| Formula | Symmetry | Case | Method | Remark | Result | experiment |
|---|---|---|---|---|---|---|
| monoclinic hafnium tungsten oxide (HfWO5) | Pm | -3% biaxial strain parallel to (010) | GGA-PBEsol | - | longest W bond length in the first coordination shell 1.976 Å; lattice strain perpendicular to the (010) planes 0.271 % | - |
| MgCd2Zn2S5 | R3m | - | GGA-PBE | - | orientationally averaged effective hole mass (harmonic average) 0.499 mₑ | - |
| trigonal Sb2GaN3 | P3m1 | - | GGA-PBEsol | - | cell volume per atom 16.8 A^3/atom | - |
| tetragonal lithium scandium iron oxide (LiScFe2O4) | P4/mmm | pressurized to 6 GPa | SevenNet-l3i5 (machine-learned potential) | - | cell volume per atom 10.8 A^3/atom | - |
| monoclinic PtSSe | C2/m | -0.8% biaxial strain parallel to (001) | PBE+D3(BJ) | - | longest Se bond length in the first coordination shell 2.516 Å; lattice strain perpendicular to the (001) planes 0.060 % | - |
| orthorhombic ZrGeSi2O8 | Cmm2 | - | r²SCAN | - | electron effective mass 0.54 mₑ | - |
| monoclinic ordered Mg0.5Zn0.5I2 | P2/m | - | DFT-LDA | doubtful: it includes the strain energy of another functional's geometry | formation energy -1.12 eV atom⁻¹ | - |
| orthorhombic InB3N2P2 | Pmm2 | - | PET-OMAD-S+D3(BJ) (machine-learned potential) | - | formation energy 0.21 eV atom⁻¹ | - |
| rhombohedral BaPbTeSe | R3m | -0.5% [0001] uniaxial strain | GGA-PBE | - | E_strained − E_unstrained 0.104 meV per atom; uniaxial tensile stress (negative in compression) -0.166 GPa | - |
| orthorhombic iron nickel oxide (Fe3NiO4) | Pmmm | -1% biaxial strain parallel to (001) | DFT-LDA | doubtful | magnetization M 1.70 Bohr magnetons per atom | - |
| monoclinic ordered Ge0.5Si1.5C3 | Cm | +2% biaxial strain parallel to (001), zero out-of-plane strain | GFN1-xTB (tight binding) | doubtful: it relaxed to a cell whose proportions differ from the given one's by over 8% | near-Fermi-level density of states (DOS, window half-width ≈ 0.2 eV) 0.329 states/eV per atom; E_strained − E_unstrained 8.249 meV per atom; mean biaxial stress (tension positive) 6.359 GPa | - |
| ordered PtSe0.25S1.75 | - | 2D sheet, +1% equibiaxial in-plane strain | GGA-PBE | - | electron effective mass 0.66 mₑ | - |
| tetragonal ScBN2 | P4/mmm | - | GGA-PBEsol | doubtful | near-Fermi-level density of states (DOS, window half-width ≈ 0.2 eV) 0.157 states/eV per atom | - |
| hexagonal Ni2In | P63/mmc | at 2 GPa | PET-OMat-S (machine-learned potential) | - | cell volume per atom 13.8 A^3/atom | Ni2In (P63/mmc) at ambient pressure: volume = 12.97 Å³/atom (diffraction) |
| tetragonal ordered Ge0.5Si0.5S2 | I-4 | +2% biaxial strain parallel to (001), zero out-of-plane strain | SevenNet-l3i5 (machine-learned potential) | - | E_strained − E_unstrained 2.082 meV per atom; mean biaxial stress (tension positive) 0.641 GPa | - |
| hexagonal CdS | - | -2.4% biaxial strain parallel to (0001), zero out-of-plane strain | PET-MAD-S 1.6+D3(BJ) (machine-learned potential) | - | E_strained − E_unstrained 13.12 meV per atom; mean biaxial stress (tension positive) -3.659 GPa | - |
| tetragonal ordered Sn0.2Ge0.8 | I-4m2 | +1.5% shear deformation between [100] and [001] | GGA-PBE | - | near-Fermi-level density of states (DOS, window half-width ≈ 0.2 eV) 0.066 states/eV per atom; E_strained − E_unstrained 0.729 meV per atom; shear stress component 0.609 GPa | - |
| orthorhombic sodium barium iron oxide (NaBaFeO3) | Cmce | - | r²SCAN | - | highest spin moment of any atom 3.850 μB | - |
| hexagonal potassium zinc telluride (K6ZnTe4) | P63mc | +1% biaxial strain parallel to (0001) | PET-MAD-S 1.6 (machine-learned potential) | - | E_strained − E_unstrained 0.605 meV per atom; mean biaxial stress (tension positive) 0.273 GPa | - |
| rock salt ZrN | - | -1.5% biaxial strain parallel to (001) | GGA-PBEsol | - | frequency of the lowest Γ-point optical mode (negative values denote imaginary frequencies) 484.2 cm-1 | - |
| rhombohedral ordered Ga0.8Al0.2N | R3m | - | SevenNet-0+D3(BJ) (machine-learned potential) | - | shear modulus (VRH average) 90.52 GPa; VRH Young's modulus 234.8 GPa; single-crystal elastic constant C11 346.1 GPa; single-crystal elastic constant C12 132.4 GPa; single-crystal elastic constant C13 101.3 GPa; single-crystal elastic constant C33 372.8 GPa | - |
| WMo3S8 | Imm2 | - | vdW-DF-cx | doubtful | electron effective mass 0.57 mₑ | - |
| trigonal gold bismuth sulfide (AuBiS2) | P3m1 | - | HSE06+D3(BJ) | - | computed VBM–CBM gap 0.00 eV | - |
| trigonal ordered Mg0.5Zn0.5Te | P3m1 | - | HSE | - | computed VBM–CBM gap 2.15 eV | - |